DFT results

1. Ni2MnGa [I4/mmm]: DFT (r2SCAN) ΔE_f -0.39 eV atom⁻¹ [measured: Ni2MnGa (Fm-3m): formation enthalpy -119.2 kJ/mol, or -0.3089 eV/atom (298 K, direct reaction calorimetry)]